tetragonal TaNbPd (P4/mbm), 1 + 1 superlattice by HSE06 (remark: doubtful: it includes the strain energy of another functional's geometry) → ΔHf -0.14 eV/atom
Cs4Cd4P2BiSb (P4mm), 2 + 2 superlattice by PET-OMat-S (machine-learned potential) → ΔHf -0.32 eV/atom
Heusler TaNi2Al by HSE06 → ΔHf -0.49 eV/atom
MnVFeSi (F-43m), 1 + 1 superlattice by RPA@PBEsol (remark: not the ground state; doubtful: it includes the strain energy of another functional's geometry) → ΔHf -0.23 eV/atom
NbFeNi2 (P4/mmm) by PBEsol → ΔHf -0.22 eV/atom
monoclinic ordered ZrTe0.5Se0.5 (P21/c), 2 + 2 superlattice by PET-OMAD-S (machine-learned potential) → ΔHf -1.13 eV/atom
rhombohedral CuCNSe (R3m) by HSE06 → ΔHf 0.20 eV/atom
cubic Pt3Al (Pm-3m) by PBEsol → ΔHf -0.71 eV/atom; vs experimental value: Pt3Al (P4/mbm): formation enthalpy -280 kJ/mol (quoted from the de Boer 1988 and Pretorius 1991 compilations)
tetragonal HfTiGe (P4/nbm), 2 + 2 superlattice by PET-OMat-S (machine-learned potential) → ΔHf -0.57 eV/atom
monoclinic ReMoB2 (P2/c), 2 + 2 superlattice by r2SCAN → ΔHf -0.32 eV/atom
monoclinic NaAgCu2Zr2S6 (C2/m), 2 + 2 superlattice by PET-OMAD-S (machine-learned potential) → ΔHf -1.06 eV/atom
rhombohedral Sc4CoZnAlGa (R-3m), 2 + 2 superlattice by BEEF-vdW (remark: doubtful: it includes the strain energy of another functional's geometry) → ΔHf -0.44 eV/atom
tetragonal MgZrCo2Ni2 (P-4m2), 2 + 2 superlattice by PBEsol → ΔHf -0.33 eV/atom
tetragonal SrSnN2 (I-42d) by PET-OMat-S (machine-learned potential) → ΔHf -0.39 eV/atom
cubic W3Au (Pm-3n) by HSE06 → ΔHf 0.43 eV/atom
Ca2Mg2TaNbN6 (C2), 1 + 1 superlattice by MS-B86bl (remark: doubtful: it includes the strain energy of another functional's geometry) → ΔHf -0.96 eV/atom